DFT results

Compound, Space group, Case, experimental value, Functional, Remark, Result
HfTa2Nb3C6, P4/mmm, -, -, DFT (r2SCAN), -, density of electronic states g(E) within roughly 0.4 eV on either side of the Fermi level 0.324 states/eV per atom
Hf2Ta2Al3, P6/mmm, -, -, DFT (r2SCAN), doubtful: two programs disagree under PBEsol, phonon resistivity ρph parallel to c at room temperature 29.97 μΩ·cm; total EPC strength λ 0.506
RhPSe, P213, -, -, hybrid DFT (HSE06), -, V/N 16.2 Å3/atom
hexagonal LiO, P63/mmc, +1.6% biaxial strain in the (10-10) plane, "unstrained LiO (P63/mmc): optical gap = 3.0 eV (powder, 295 K, UV/Vis diffuse reflectance)", DFT (PBEsol), -, calculated band gap 2.05 eV